Computed values

HfNbN2 (P-6m2), at 10 GPa by PBEsol (remark: without LO-TO splitting) → top zone-centre optical mode 686 1/cm
IrPtCu (P3m1) by PET-OMat-S (machine-learned potential) (remark: without LO-TO splitting) → top zone-centre optical mode 234 1/cm
FeI₂ (P3̄m1), uniaxially strained by +2% along [112̄0] by LDA → calculated band-gap energy 0.00 eV
Pb₂FeTaO₆ (Fm3̄m), ↑↓↑↓ spin stacking of (001) planes by PBEsol → largest on-site spin moment 3.762 μ_B, relative energy vs. the run started from ferromagnetic order -82.39 meV per Fe atom [expt.: Pb2FeTaO6 (alloy, R3m): ordered moment 3.08 μB (for Fe, 10 K, neutron powder diffraction)]